We ran optB88-vdW on the (10-11) surface plane of lonsdaleite (C) in P6_3/mmc, #194 (8.7 Å film, hydrogen-capped) (remark: doubtful: it includes the strain energy of another functional's geometry) and found that its surface energy γ relative to the bulk crystal and gas-phase H2 is -0.651 J m-2.
We ran DFT (r2SCAN) on AlBSbAs in Pm, #6 and found that its volume is 20.9 Å^3/atom.
When ordered Cd0.25Hg0.75Te in P-43m, #215 is calculated with PBE+D3 (remark: doubtful), the isotropic shear modulus μ (Hill approximation) is 9.20 GPa, the VRH-averaged elastic modulus E is 25.60 GPa, the VRH Poisson's ratio is 0.391, the speed of sound (longitudinal, polycrystalline) is 2.684 km/s, the speed of sound (shear waves, polycrystal) is 1.135 km/s and the θD from elastic constants is 116.2 K.
When a neutral vacant O site (Va_{O}) in Ba2OTe in C2/m, #12 (under +0.75% of biaxial strain in the (11-20) plane (on the ordered crystal's own axes), 36-atom cell) is calculated with hybrid DFT (HSE06), the calculated widest gap in the density of states around EF is 1.142 eV, the calculated energy gap between occupied and unoccupied states is 0.079 eV, the total magnetic moment per cell is 0.000 μB and the largest on-site spin moment is 0.000 μB. In experiments on Ba2OTe (P4/nmm), the optical gap is 2.93 eV (for light polarised perpendicular to c, at an unstated temperature, by optical absorption, on a thin flake of a single crystal).
When cooperite (PtS) is calculated with PBE0@PBE, the calculated minimum vertical band gap is 2.269 eV. Measurements on it find a band gap of 0.64 eV (thermal gap).
When a neutral Si interstitial in GeSi4 in Cm (30-atom cell, Si-rich) is calculated with TPSS (remark: doubtful: it includes the strain energy of another functional's geometry), the E_f is 3.79 eV.
When the (11-20) surface of GeSnSTe in R3m (6.3 Å film) is calculated with HSE06@PBE, the E_vac − E_CBM is 4.03 eV.
When a two-dimensional (2D) nanosheet of ordered InTe0.5Se0.5 in Pmn2_1, #31 (2 layers) is calculated with PBEsol+D3(BJ), the E_vac − E_CBM is 4.43 eV.
We ran PBE+D3(BJ) on a two-dimensional (2D) nanosheet of TaZr2HfS8 in P2, #3 (1 layer) and found that its calculated VBM–CBM gap is 0.00 eV.
When a C-on-N substitution (C_{N}) (site 2 of 4) in Si2GeN4 in P2_1/m, #11 (1 in 16) is calculated with MS2, the calculated widest gap in the density of states around EF is 2.335 eV and the calculated energy gap between occupied and unoccupied states is 1.183 eV.
We ran rev-vdW-DF2 on Hf2SSe2Te in Pm, #6 and found that its density of states within about 0.2 eV of the Fermi energy is 0.118 states/eV per atom.
When a GaAl2Li3O6(010) slab in C2/m, #12 (4.3 Å film) is calculated with DFT-PBEsol, the E_vac − E_CBM is 3.02 eV.
When the (10-10) surface of NbSiC2 in P63mc (5.5 Å film) is calculated with r²SCAN+rVV10 (remark: doubtful: it includes the strain energy of another functional's geometry), the surface formation energy is 1.92 J m-2.
When a Ta3CN2(010) slab in Amm2, #38 (9.2 Å film) is calculated with DFT-PBE, the surface formation energy is 3.05 J m-2.
We ran DFT (LDA) on a CuAl(11-20) slab in P-6m2, #187 (4.1 Å film) (remark: doubtful: it includes the strain energy of another functional's geometry) and found that its surface formation energy is 1.48 J m-2.
When AlMn8Nb3 in P3m1, #156 is calculated with SevenNet-0 (machine-learned potential), the volume is 13.0 Å^3/atom.
When a (010) film of TaW (about 9 Å thick ({110} on the underlying cubic axes), with Nb for the outermost Ta) is calculated with DFT-PBE, the work function is 4.64 eV.
We ran DFT (r2SCAN) on a L11 CuNi(11-20) slab in R-3m, #166 (6.2 Å film) and found that its magnetization M is 0.33 Bohr magnetons per atom.
When laffittite (HgAgAsS3) is calculated with DFT (r2SCAN), the ΔEf is -0.20 eV atom⁻¹.
When the (001) surface of B20 RhGe in P213 (4.9 Å film) is calculated with DFT (r2SCAN) (remark: doubtful: it includes the strain energy of another functional's geometry), the surface formation energy is 1.12 J m-2.
When a Ga-on-Ge substitution (Ga_{Ge}) (site 2 of 2) in a sheet of GeAsSe (1 in 8) is calculated with DFT-PBEsol, the unit-cell edge length a is 5.047 Å, the unit-cell edge length b is 10.16 Å, the thickness between the outermost atoms is 3.540 Å, the mean dopant–neighbour distance over the 4 closest atoms is 2.453 Å and the per-atom area change ΔA/A0 is 0.128 %.
When an Ag2Li(0001) slab in P-3m1, #164 (6.9 Å film) is calculated with DFT (r2SCAN) (remark: doubtful: it includes the strain energy of another functional's geometry), the surface formation energy is 0.74 J m-2.
When FeCo in Cmme, #67 is calculated with DFT-PBE, the density of states within about 0.2 eV of the Fermi energy is 1.048 states/eV per atom, the spin polarisation in the vicinity of the Fermi level is -64.99 % and the largest on-site spin moment is 2.515 μB. In the lab, FeCo (Pm-3m) shows an ordered moment of 2.9 μB (for Fe).
We ran DFT-PBE on rutile VO2 in P4_2/mnm, #136 and found that its volume is 9.9 Å^3/atom. When it is measured, the volume is 9.77 Å³/atom (diffraction).